DFT results

## Os$_4$YCa (#216)
r2SCAN meta-GGA results
cell volume per atom: 17.9 A^3/atom

## zinc metasilicate ilmenite
HSE06 hybrid DFT results
cell volume per atom: 9.0 A^3/atom
observed: ZnSiO3 (C2/c): volume = 11.05 Å³/atom (diffraction)

## ZrRhSb (Pnma)
r2SCAN meta-GGA results
cell volume per atom: 19.1 A^3/atom

## RaZrS3 (Pm-3m)
r2SCAN+rVV10 results
cell volume per atom: 25.6 A^3/atom